monoclinic YTa7Se4 [C2/m] (closely spaced impurity pair) was studied in rVV10, where its density of states within about 0.4 eV of the Fermi level equals 0.627 states/eV per atom and its interaction energy of the pair (negative for attraction) equals -0.186 eV.
Within HISS, a (100) slab of LaAgAsF (roughly 8 angstroms thick, using the ordered phase's crystallographic axes) is found to have a theoretical band gap of 0.45 eV.
Os2SiGe [P21] was studied in hybrid DFT (HSE06) (remark: doubtful), where its hole mass (harmonic mean over directions) equals 0.732 m_e.
cubic MgRuCoGe [F-43m] was studied in DFT-PBEsol, where its elastic constant C44 equals 89.36 GPa, its Poisson's ratio (Hill average) equals 0.295, its longitudinal speed of sound in a polycrystal equals 5.978 km/s, its transverse speed of sound in a polycrystal equals 3.224 km/s and its elastic Debye temperature equals 457.7 K.
Within r2SCAN+D3(BJ)-ATM, Ti substituting for Ga in β-GaSe [P63/mmc] (1 in 16) is found to have a net spin moment of the cell of 1 μB and a largest spin moment on one atom of 0.786 μB.
The Ba_{Sr} defect in tetragonal SrCuIn3 [I4mm] (1 in every 5 substituted) was studied in BEEF-vdW, where its substitution energy equals -0.22 eV.
monoclinic Ni3In4 [C2/m] was studied in hybrid DFT (HSE06), where its density of states within about 0.2 eV of the Fermi level equals 0.386 states/eV per atom.
orthorhombic molybdenum disilicide (MoSi2) [Pnma] was studied in WC, where its density of states within about 0.4 eV of the Fermi level equals 0.113 states/eV per atom.
manganese aluminum boride MAB phase was studied in DFT-PBEsol, where its density of states within about 0.4 eV of the Fermi level equals 0.594 states/eV per atom, its spin polarisation near the Fermi level equals 14.27 % and its largest spin moment on one atom equals 0.343 μB. Measurements on it find an ordered moment of 0.71 μB (for Mn, at 1.6 K, by neutron diffraction).
Within DFT-PBEsol, the W_{Ge} (q = 0) defect in monoclinic W3MoGe2Si6 [C2/m] (36-atom supercell, elemental reference states) is found to have a formation energy of 2.87 eV.
Within r2SCAN+D4, a (11-20)-oriented trigonal RbGaSbH surface [P3m1] (4.4-Å-thick slab) is found to have an ionization potential of 3.99 eV.
Within DFT-PBEsol, the Sn_{Ti} defect in D019 Ti3In (1 in every 18 substituted) is found to have a substitution energy of -0.10 eV.
The Mn_{Cu} defect in tetragonal SrAgCu [I-4m2] (1 in every 10 substituted) was studied in DFT-PBEsol, where its substitution energy equals 1.45 eV.
trigonal CoNi2 [P-3m1] was studied in DFT (r2SCAN), where its theoretical band gap equals 0.00 eV.
Within DFT-PBEsol, a neutral I-on-Br antisite in KIBr2 [R-3m] (28-atom cell, from the pure elements) is found to have a formation energy of 0.30 eV.
Within DFT (r2SCAN), the V_{Al} (q = 0) defect in rhombohedral InAlO2 [R-3m] (supercell size: 28 atoms) is found to have a mean outward shift of the defect site's first shell of neighbours of 0.234 Å and a largest shift of a host atom of 0.235 Å.
The Be_{Al} defect in tetragonal nickel aluminate (NiAl2O4) [I41/amd] (1 in every 8 substituted) was studied in hybrid DFT (HSE06), where its density of states within about 0.4 eV of the Fermi level equals 0.098 states/eV per atom, its spin polarisation near the Fermi level equals -99.96 %, its net spin moment of the cell equals 9 μB and its largest spin moment on one atom equals 1.883 μB.
A (100) slab of Na4InBr5 (≈14-Å-thick layer, film plane {310} in the underlying cubic frame) was studied in hybrid DFT (HSE06), where its electron affinity equals 1.65 eV.
Within DFT-PBEsol, monoclinic Co3Cu3Ni2 [P2/m] is found to have a theoretical band gap of 0.00 eV.
tetragonal potassium manganese chloride (KMnCl3) [I4/mcm] was studied in PBEsol0, where its theoretical widest gap near the Fermi level equals 5.969 eV, its theoretical gap between filled and empty levels equals 5.969 eV and its largest spin moment on one atom equals 4.529 μB. Experiment gives KMnCl3 (orthorhombic, Pnma) an ordered moment of 3.78 μB (for Mn, 1.4 K).
Within DFT-PBEsol, Si substituting for As (site 6 of 6) in InGa3Al2As6 [P1] (1 in 12) is found to have a substitution energy of 1.75 eV.
Within hybrid DFT (HSE06), the (110) surface of Ti3GaC [C2/m] (5.9 Å film) is found to have a work function of 3.11 eV.
epsilon-titanium monoxide was studied in GFN1-xTB (tight binding), where its density of states within about 0.4 eV of the Fermi level equals 1.364 states/eV per atom.
A (110) slab of silver bromide (AgBr) (t ≈ 14 Å, outermost Ag atoms replaced with Na) was studied in DFT-PBEsol, where its ionization potential equals 4.45 eV.